DFT results

| Formula | Space group | Case | Functional | Volume [Å³/atom] | experiment |
|---|---|---|---|---|---|
| CuSr2O3 | Immm | (001) in-plane biaxial strain of +2.4% | optB88-vdW | 15.3 | unstrained CuSr2O3 (Immm): volume 14.54 Å³/atom (diffraction) |
| Ag3CdPt6 | Pm | (010) in-plane biaxial strain of +1.5% | PBEsol | 15.9 | - |